First-principles data

| crystal | space group | case | theory | remark | result | lab value |
|---|---|---|---|---|---|---|
| trigonal Al$_{4}$Rh$_{2}$O$_{9}$ | P$\bar{3}$c1, #165 | temperature: 300 | HSE06 hybrid DFT | - | lattice thermal conductivity in its best direction at 300 K by the Boltzmann equation in HSE06 26.84 W/(m K); mean lattice thermal conductivity with one isotope of each element at 300 K by the Boltzmann equation in HSE06 26.56 W/(m K); share of the heat-carrying phonons' scattering that is by four-phonon collisions at 300 K by the Boltzmann equation in HSE06 1.4 %; free path beyond which half of the heat is carried at 300 K by the Boltzmann equation in HSE06 123.2 nm; lattice thermal conductivity along a at 300 K by the Boltzmann equation in HSE06 26.84 W/(m K); lattice thermal conductivity along b at 300 K by the Boltzmann equation in HSE06 26.84 W/(m K) | - |
| AlSi2C2N | R3m | temperature: 300 | HSE06 hybrid DFT | - | lattice thermal conductivity in its best direction at 300 K by the Boltzmann equation in HSE06 334.51 W/(m K); mean lattice thermal conductivity with one isotope of each element at 300 K by the Boltzmann equation in HSE06 315.15 W/(m K); share of the heat-carrying phonons' scattering that is by four-phonon collisions at 300 K by the Boltzmann equation in HSE06 1.4 %; free path beyond which half of the heat is carried at 300 K by the Boltzmann equation in HSE06 493.3 nm; lattice thermal conductivity along a at 300 K by the Boltzmann equation in HSE06 334.51 W/(m K); lattice thermal conductivity along b at 300 K by the Boltzmann equation in HSE06 334.51 W/(m K) | - |
| tetragonal YVO$_{4}$ | I4$_{1}$/amd, #141 | temperature: 300 | HSE06 hybrid DFT | - | lattice thermal conductivity in its best direction at 300 K by the Boltzmann equation in HSE06 11.39 W/(m K); mean lattice thermal conductivity with one isotope of each element at 300 K by the Boltzmann equation in HSE06 8.95 W/(m K); share of the heat-carrying phonons' scattering that is by four-phonon collisions at 300 K by the Boltzmann equation in HSE06 7.3 %; free path beyond which half of the heat is carried at 300 K by the Boltzmann equation in HSE06 21.3 nm; lattice thermal conductivity along a at 300 K by the Boltzmann equation in HSE06 7.72 W/(m K); lattice thermal conductivity along b at 300 K by the Boltzmann equation in HSE06 7.72 W/(m K) | thermal conductivity = 8.9 W/(m K) (in the basal plane, 295 K, quasi-one-dimensional flash method) |
| monoclinic Cs$_{3}$Cu$_{5}$O$_{4}$ | C2/m, #12 | temperature: 300 | HSE06 hybrid DFT | - | lattice thermal conductivity in its best direction at 300 K by the Boltzmann equation in HSE06 0.60 W/(m K); mean lattice thermal conductivity with one isotope of each element at 300 K by the Boltzmann equation in HSE06 0.41 W/(m K); share of the heat-carrying phonons' scattering that is by four-phonon collisions at 300 K by the Boltzmann equation in HSE06 27.2 %; free path beyond which half of the heat is carried at 300 K by the Boltzmann equation in HSE06 1.4 nm; lattice thermal conductivity along a at 300 K by the Boltzmann equation in HSE06 0.25 W/(m K); lattice thermal conductivity along b at 300 K by the Boltzmann equation in HSE06 0.37 W/(m K) | - |
| CuBe2BS4 | I-42m | temperature: 300 | HSE06 hybrid DFT | - | lattice thermal conductivity in its best direction at 300 K by the Boltzmann equation in HSE06 22.08 W/(m K); mean lattice thermal conductivity with one isotope of each element at 300 K by the Boltzmann equation in HSE06 21.57 W/(m K); share of the heat-carrying phonons' scattering that is by four-phonon collisions at 300 K by the Boltzmann equation in HSE06 6.5 %; free path beyond which half of the heat is carried at 300 K by the Boltzmann equation in HSE06 193.7 nm; lattice thermal conductivity along a at 300 K by the Boltzmann equation in HSE06 20.70 W/(m K); lattice thermal conductivity along b at 300 K by the Boltzmann equation in HSE06 20.70 W/(m K) | - |
| rhombohedral GaCr(BO$_{3}$)$_{2}$ | R$\bar{3}$, #148 | temperature: 300 | HSE06 hybrid DFT | without scattering by spins | lattice thermal conductivity in its best direction at 300 K by the Boltzmann equation in HSE06 23.16 W/(m K); mean lattice thermal conductivity with one isotope of each element at 300 K by the Boltzmann equation in HSE06 22.82 W/(m K); lattice thermal conductivity along a at 300 K by the Boltzmann equation in HSE06 23.16 W/(m K); lattice thermal conductivity along b at 300 K by the Boltzmann equation in HSE06 23.16 W/(m K); lattice thermal conductivity along c at 300 K by the Boltzmann equation in HSE06 20.83 W/(m K) | - |
| trigonal AlSi$_{3}$C$_{3}$N | P3m1, #156 | temperature: 300, grain: 20 | HSE06 hybrid DFT | - | lattice thermal conductivity in its best direction at 300 K by the Boltzmann equation in HSE06 325.52 W/(m K); mean lattice thermal conductivity with one isotope of each element at 300 K by the Boltzmann equation in HSE06 305.43 W/(m K); share of the heat-carrying phonons' scattering that is by four-phonon collisions at 300 K by the Boltzmann equation in HSE06 1.2 %; free path beyond which half of the heat is carried at 300 K by the Boltzmann equation in HSE06 399.2 nm; lattice thermal conductivity along a at 300 K by the Boltzmann equation in HSE06 325.52 W/(m K); lattice thermal conductivity along b at 300 K by the Boltzmann equation in HSE06 325.52 W/(m K) | - |
| monoclinic CrWO$_{4}$ | C2/m, #12 | temperature: 300 | HSE06 hybrid DFT | without scattering by spins | lattice thermal conductivity in its best direction at 300 K by the Boltzmann equation in HSE06 57.83 W/(m K); mean lattice thermal conductivity with one isotope of each element at 300 K by the Boltzmann equation in HSE06 39.77 W/(m K); lattice thermal conductivity along a at 300 K by the Boltzmann equation in HSE06 28.47 W/(m K); lattice thermal conductivity along b at 300 K by the Boltzmann equation in HSE06 57.83 W/(m K); lattice thermal conductivity along c at 300 K by the Boltzmann equation in HSE06 31.40 W/(m K) | - |
| triclinic Ag$_{2}$BeSiO$_{4}$ | P1, #1 | temperature: 300 | HSE06 hybrid DFT | - | lattice thermal conductivity in its best direction at 300 K by the Boltzmann equation in HSE06 2.35 W/(m K); mean lattice thermal conductivity with one isotope of each element at 300 K by the Boltzmann equation in HSE06 2.19 W/(m K); share of the heat-carrying phonons' scattering that is by four-phonon collisions at 300 K by the Boltzmann equation in HSE06 19.0 %; free path beyond which half of the heat is carried at 300 K by the Boltzmann equation in HSE06 22.4 nm; lattice thermal conductivity along a at 300 K by the Boltzmann equation in HSE06 2.35 W/(m K); lattice thermal conductivity along b at 300 K by the Boltzmann equation in HSE06 2.17 W/(m K) | - |
| trigonal Lu$_{2}$MoO$_{6}$ | P321, #150 | - | HSE06 hybrid DFT | - | lattice thermal conductivity in its best direction at 300 K by the Boltzmann equation in HSE06 2.02 W/(m K) | - |
| monoclinic CsCuPTeSe$_{2}$ | P2$_{1}$/c, #14 | - | HSE06 hybrid DFT | - | lattice thermal conductivity in its best direction at 300 K by the Boltzmann equation in HSE06 0.58 W/(m K) | - |
| rutile HfO2 | P42/mnm | temperature: 300 | HSE06 hybrid DFT | - | lattice thermal conductivity in its best direction at 300 K by the Boltzmann equation in HSE06 36.42 W/(m K); mean lattice thermal conductivity with one isotope of each element at 300 K by the Boltzmann equation in HSE06 27.95 W/(m K); share of the heat-carrying phonons' scattering that is by four-phonon collisions at 300 K by the Boltzmann equation in HSE06 4.9 %; free path beyond which half of the heat is carried at 300 K by the Boltzmann equation in HSE06 59.8 nm; lattice thermal conductivity along a at 300 K by the Boltzmann equation in HSE06 23.47 W/(m K); lattice thermal conductivity along b at 300 K by the Boltzmann equation in HSE06 23.47 W/(m K) | HfO2 (monoclinic, P21/c): thermal conductivity = 1.14 W/(m K) |
| tetragonal CdBe$_{4}$Te$_{5}$ | P$\bar{4}$m2, #115 | temperature: 300 | HSE06 hybrid DFT | - | lattice thermal conductivity in its best direction at 300 K by the Boltzmann equation in HSE06 15.44 W/(m K); mean lattice thermal conductivity with one isotope of each element at 300 K by the Boltzmann equation in HSE06 13.70 W/(m K); share of the heat-carrying phonons' scattering that is by four-phonon collisions at 300 K by the Boltzmann equation in HSE06 9.4 %; free path beyond which half of the heat is carried at 300 K by the Boltzmann equation in HSE06 63.0 nm; lattice thermal conductivity along a at 300 K by the Boltzmann equation in HSE06 15.44 W/(m K); lattice thermal conductivity along b at 300 K by the Boltzmann equation in HSE06 15.44 W/(m K) | - |
| trigonal AlGeO$_{3}$ | P$\bar{3}$1m, #162 | temperature: 300 | HSE06 hybrid DFT | - | lattice thermal conductivity in its best direction at 300 K by the Boltzmann equation in HSE06 50.54 W/(m K); mean lattice thermal conductivity with one isotope of each element at 300 K by the Boltzmann equation in HSE06 46.64 W/(m K); share of the heat-carrying phonons' scattering that is by four-phonon collisions at 300 K by the Boltzmann equation in HSE06 1.8 %; free path beyond which half of the heat is carried at 300 K by the Boltzmann equation in HSE06 217.6 nm; lattice thermal conductivity along a at 300 K by the Boltzmann equation in HSE06 50.54 W/(m K); lattice thermal conductivity along b at 300 K by the Boltzmann equation in HSE06 50.54 W/(m K) | - |
| cubic BeCo$_{2}$S$_{4}$ | Fd$\bar{3}$m, #227 | temperature: 300 | HSE06 hybrid DFT | - | lattice thermal conductivity in its best direction at 300 K by the Boltzmann equation in HSE06 53.32 W/(m K); mean lattice thermal conductivity with one isotope of each element at 300 K by the Boltzmann equation in HSE06 54.74 W/(m K); share of the heat-carrying phonons' scattering that is by four-phonon collisions at 300 K by the Boltzmann equation in HSE06 3.4 %; free path beyond which half of the heat is carried at 300 K by the Boltzmann equation in HSE06 190.7 nm; lattice thermal conductivity along a at 300 K by the Boltzmann equation in HSE06 53.32 W/(m K); lattice thermal conductivity along b at 300 K by the Boltzmann equation in HSE06 53.32 W/(m K) | - |
| trigonal ZnAlON | P3m1, #156 | temperature: 300, grain: 20 | HSE06 hybrid DFT | - | lattice thermal conductivity in its best direction at 300 K by the Boltzmann equation in HSE06 66.01 W/(m K); mean lattice thermal conductivity with one isotope of each element at 300 K by the Boltzmann equation in HSE06 64.92 W/(m K); share of the heat-carrying phonons' scattering that is by four-phonon collisions at 300 K by the Boltzmann equation in HSE06 5.4 %; free path beyond which half of the heat is carried at 300 K by the Boltzmann equation in HSE06 182.0 nm; lattice thermal conductivity along a at 300 K by the Boltzmann equation in HSE06 66.01 W/(m K); lattice thermal conductivity along b at 300 K by the Boltzmann equation in HSE06 66.01 W/(m K) | - |
| orthorhombic Cs$_{2}$ZrBi$_{2}$ | Ibam, #72 | temperature: 300 | HSE06 hybrid DFT | - | lattice thermal conductivity in its best direction at 300 K by the Boltzmann equation in HSE06 1.10 W/(m K); mean lattice thermal conductivity with one isotope of each element at 300 K by the Boltzmann equation in HSE06 0.54 W/(m K); share of the heat-carrying phonons' scattering that is by four-phonon collisions at 300 K by the Boltzmann equation in HSE06 24.5 %; free path beyond which half of the heat is carried at 300 K by the Boltzmann equation in HSE06 10.5 nm; lattice thermal conductivity along a at 300 K by the Boltzmann equation in HSE06 0.27 W/(m K); lattice thermal conductivity along b at 300 K by the Boltzmann equation in HSE06 0.22 W/(m K) | - |
| MgTiSb2O8 | Cmmm | temperature: 300, grain: 20 | HSE06 hybrid DFT | - | lattice thermal conductivity in its best direction at 300 K by the Boltzmann equation in HSE06 28.16 W/(m K); mean lattice thermal conductivity with one isotope of each element at 300 K by the Boltzmann equation in HSE06 22.93 W/(m K); share of the heat-carrying phonons' scattering that is by four-phonon collisions at 300 K by the Boltzmann equation in HSE06 3.8 %; free path beyond which half of the heat is carried at 300 K by the Boltzmann equation in HSE06 73.1 nm; lattice thermal conductivity along a at 300 K by the Boltzmann equation in HSE06 15.67 W/(m K); lattice thermal conductivity along b at 300 K by the Boltzmann equation in HSE06 24.21 W/(m K) | - |
| monoclinic CsRb$_{5}$BaSi$_{8}$O$_{20}$ | Pm, #6 | temperature: 300 | HSE06 hybrid DFT | - | lattice thermal conductivity in its best direction at 300 K by the Boltzmann equation in HSE06 0.53 W/(m K); mean lattice thermal conductivity with one isotope of each element at 300 K by the Boltzmann equation in HSE06 0.47 W/(m K); share of the heat-carrying phonons' scattering that is by four-phonon collisions at 300 K by the Boltzmann equation in HSE06 22.0 %; free path beyond which half of the heat is carried at 300 K by the Boltzmann equation in HSE06 0.9 nm; lattice thermal conductivity along a at 300 K by the Boltzmann equation in HSE06 0.44 W/(m K); lattice thermal conductivity along b at 300 K by the Boltzmann equation in HSE06 0.53 W/(m K) | - |
| MgSnVO3F3 | P21 | temperature: 300 | HSE06 hybrid DFT | without scattering by spins | lattice thermal conductivity in its best direction at 300 K by the Boltzmann equation in HSE06 17.01 W/(m K); mean lattice thermal conductivity with one isotope of each element at 300 K by the Boltzmann equation in HSE06 9.89 W/(m K); lattice thermal conductivity along a at 300 K by the Boltzmann equation in HSE06 4.59 W/(m K); lattice thermal conductivity along b at 300 K by the Boltzmann equation in HSE06 7.74 W/(m K); lattice thermal conductivity along c at 300 K by the Boltzmann equation in HSE06 17.01 W/(m K) | - |
| 4H-GaN | - | - | HSE06 hybrid DFT | - | lattice thermal conductivity in its best direction at 300 K by the Boltzmann equation in HSE06 186.25 W/(m K) | - |
| KAuS | Ccc2 | temperature: 300 | HSE06 hybrid DFT | - | lattice thermal conductivity in its best direction at 300 K by the Boltzmann equation in HSE06 0.98 W/(m K); mean lattice thermal conductivity with one isotope of each element at 300 K by the Boltzmann equation in HSE06 0.81 W/(m K); share of the heat-carrying phonons' scattering that is by four-phonon collisions at 300 K by the Boltzmann equation in HSE06 15.0 %; free path beyond which half of the heat is carried at 300 K by the Boltzmann equation in HSE06 19.3 nm; lattice thermal conductivity along a at 300 K by the Boltzmann equation in HSE06 0.72 W/(m K); lattice thermal conductivity along b at 300 K by the Boltzmann equation in HSE06 0.98 W/(m K) | - |
| Be2TeSe | I-42d | temperature: 300 | HSE06 hybrid DFT | - | lattice thermal conductivity in its best direction at 300 K by the Boltzmann equation in HSE06 47.53 W/(m K); mean lattice thermal conductivity with one isotope of each element at 300 K by the Boltzmann equation in HSE06 75.84 W/(m K); share of the heat-carrying phonons' scattering that is by four-phonon collisions at 300 K by the Boltzmann equation in HSE06 6.0 %; free path beyond which half of the heat is carried at 300 K by the Boltzmann equation in HSE06 181.1 nm; lattice thermal conductivity along a at 300 K by the Boltzmann equation in HSE06 46.04 W/(m K); lattice thermal conductivity along b at 300 K by the Boltzmann equation in HSE06 46.04 W/(m K) | - |
| trigonal LaMgIO$_{6}$ | P312, #149 | temperature: 300 | HSE06 hybrid DFT | - | lattice thermal conductivity in its best direction at 300 K by the Boltzmann equation in HSE06 6.77 W/(m K); mean lattice thermal conductivity with one isotope of each element at 300 K by the Boltzmann equation in HSE06 6.69 W/(m K); share of the heat-carrying phonons' scattering that is by four-phonon collisions at 300 K by the Boltzmann equation in HSE06 3.7 %; free path beyond which half of the heat is carried at 300 K by the Boltzmann equation in HSE06 33.0 nm; lattice thermal conductivity along a at 300 K by the Boltzmann equation in HSE06 6.77 W/(m K); lattice thermal conductivity along b at 300 K by the Boltzmann equation in HSE06 6.77 W/(m K) | - |
| trigonal ThMgAsN | P3m1, #156 | - | HSE06 hybrid DFT | - | lattice thermal conductivity in its best direction at 300 K by the Boltzmann equation in HSE06 11.57 W/(m K) | - |
| Pr2Pt2O7 | Fd-3m | temperature: 300 | HSE06 hybrid DFT | - | lattice thermal conductivity in its best direction at 300 K by the Boltzmann equation in HSE06 13.81 W/(m K); mean lattice thermal conductivity with one isotope of each element at 300 K by the Boltzmann equation in HSE06 13.83 W/(m K); share of the heat-carrying phonons' scattering that is by four-phonon collisions at 300 K by the Boltzmann equation in HSE06 6.0 %; free path beyond which half of the heat is carried at 300 K by the Boltzmann equation in HSE06 135.3 nm; lattice thermal conductivity along a at 300 K by the Boltzmann equation in HSE06 13.81 W/(m K); lattice thermal conductivity along b at 300 K by the Boltzmann equation in HSE06 13.81 W/(m K) | - |
| orthorhombic Zn$_{2}$HfTiN$_{4}$ | Pmn2$_{1}$, #31 | - | HSE06 hybrid DFT | - | lattice thermal conductivity in its best direction at 300 K by the Boltzmann equation in HSE06 21.80 W/(m K) | - |
| MoF3 | R32 | temperature: 300 | HSE06 hybrid DFT | without scattering by spins | lattice thermal conductivity in its best direction at 300 K by the Boltzmann equation in HSE06 5.17 W/(m K); mean lattice thermal conductivity with one isotope of each element at 300 K by the Boltzmann equation in HSE06 3.99 W/(m K); lattice thermal conductivity along a at 300 K by the Boltzmann equation in HSE06 3.36 W/(m K); lattice thermal conductivity along b at 300 K by the Boltzmann equation in HSE06 3.36 W/(m K); lattice thermal conductivity along c at 300 K by the Boltzmann equation in HSE06 5.17 W/(m K) | - |
| tetragonal Al$_{2}$SiO$_{5}$ | I4$_{1}$/amd, #141 | temperature: 300 | HSE06 hybrid DFT | - | lattice thermal conductivity in its best direction at 300 K by the Boltzmann equation in HSE06 22.48 W/(m K); mean lattice thermal conductivity with one isotope of each element at 300 K by the Boltzmann equation in HSE06 18.05 W/(m K); share of the heat-carrying phonons' scattering that is by four-phonon collisions at 300 K by the Boltzmann equation in HSE06 7.3 %; free path beyond which half of the heat is carried at 300 K by the Boltzmann equation in HSE06 28.0 nm; lattice thermal conductivity along a at 300 K by the Boltzmann equation in HSE06 22.48 W/(m K); lattice thermal conductivity along b at 300 K by the Boltzmann equation in HSE06 22.48 W/(m K) | Al2SiO5 (sillimanite, Pnma): thermal conductivity = 9.08 W/(m K) (298 K, natural) |
| triclinic HfB$_{2}$O$_{5}$ | P1, #1 | temperature: 300 | HSE06 hybrid DFT | - | lattice thermal conductivity in its best direction at 300 K by the Boltzmann equation in HSE06 23.80 W/(m K); mean lattice thermal conductivity with one isotope of each element at 300 K by the Boltzmann equation in HSE06 21.16 W/(m K); share of the heat-carrying phonons' scattering that is by four-phonon collisions at 300 K by the Boltzmann equation in HSE06 3.6 %; free path beyond which half of the heat is carried at 300 K by the Boltzmann equation in HSE06 111.5 nm; lattice thermal conductivity along a at 300 K by the Boltzmann equation in HSE06 19.99 W/(m K); lattice thermal conductivity along b at 300 K by the Boltzmann equation in HSE06 21.64 W/(m K) | - |
| Ga3AlN4 | P63mc | temperature: 300 | HSE06 hybrid DFT | - | lattice thermal conductivity in its best direction at 300 K by the Boltzmann equation in HSE06 143.62 W/(m K); mean lattice thermal conductivity with one isotope of each element at 300 K by the Boltzmann equation in HSE06 150.82 W/(m K); share of the heat-carrying phonons' scattering that is by four-phonon collisions at 300 K by the Boltzmann equation in HSE06 2.8 %; free path beyond which half of the heat is carried at 300 K by the Boltzmann equation in HSE06 678.1 nm; lattice thermal conductivity along a at 300 K by the Boltzmann equation in HSE06 139.22 W/(m K); lattice thermal conductivity along b at 300 K by the Boltzmann equation in HSE06 139.22 W/(m K) | - |
| rhombohedral Sr$_{2}$Pr$_{2}$As$_{3}$Br | R$\bar{3}$m, #166 | temperature: 300 | HSE06 hybrid DFT | - | lattice thermal conductivity in its best direction at 300 K by the Boltzmann equation in HSE06 3.08 W/(m K); mean lattice thermal conductivity with one isotope of each element at 300 K by the Boltzmann equation in HSE06 2.45 W/(m K); share of the heat-carrying phonons' scattering that is by four-phonon collisions at 300 K by the Boltzmann equation in HSE06 20.5 %; free path beyond which half of the heat is carried at 300 K by the Boltzmann equation in HSE06 12.8 nm; lattice thermal conductivity along a at 300 K by the Boltzmann equation in HSE06 3.08 W/(m K); lattice thermal conductivity along b at 300 K by the Boltzmann equation in HSE06 3.08 W/(m K) | - |